MACE-MPA-0 (machine-learned potential) run on manganese(II) telluride (space group P6_3/mmc) finished: average volume per atom = 24 Å3/atom; vs lab value: volume = 25.25 Å³/atom (diffraction)
MACE-MPA-0 (machine-learned potential) run on Sr2TiZrO6 (space group Fm-3m) finished: average volume per atom = 13 Å3/atom
WC run on ZrTa2WC4 (space group Cmmm), +3% isotropic strain within the (010) plane finished: average volume per atom = 12 Å3/atom
GGA-PBE run on HfNbV2O8 (space group C2/m) finished: average volume per atom = 11 Å3/atom
GFN1-xTB (tight binding) run on wurtzite aluminium phosphide, external pressure of 0.5 GPa finished: average volume per atom = 21 Å3/atom
GGA-PBEsol run on NiCu2Zn (space group P4/mmm) finished: average volume per atom = 11 Å3/atom; vs lab value: volume = 12.01 Å³/atom (diffraction)
MACE-MPA-0 (machine-learned potential) run on AuZn2SbO4 (space group P2/m) finished: average volume per atom = 15 Å3/atom
LDA run on Au2AlSn (space group P-6m2) finished: average volume per atom = 20 Å3/atom
SevenNet-0+D3(BJ) (machine-learned potential) run on Sn3SSe5 (space group P3m1), +1% isotropic strain within the (0001) plane finished: average volume per atom = 25 Å3/atom
r²SCAN run on In2PAs (space group P3m1) finished: average volume per atom = 27 Å3/atom
SevenNet-l3i5 (machine-learned potential) run on Cr2In (space group I4/mmm) finished: average volume per atom = 14 Å3/atom
PET-OMat-S (machine-learned potential) run on Bi2RuFeO6 (space group R3), +1% biaxial strain in the (0001) plane finished: average volume per atom = 13 Å3/atom